First-principles data

formula & space group & system & experiment & functional & remark & ω_max(Γ) [1/cm] \\
\hline
SiC & C2/m, No. 12 & -3.6% [100] uniaxial strain, lateral dimensions fixed & unstrained SiC (3-layer polytype, F-43m): highest zone-centre phonon = 795 cm⁻¹ (Raman) & hybrid DFT (HSE06) & without LO-TO splitting & 1063 \\
cesium yttrium zinc selenide CsYZnSe3 & Cmcm, No. 63 & - & - & DFT (r2SCAN) & without LO-TO splitting & 238 \\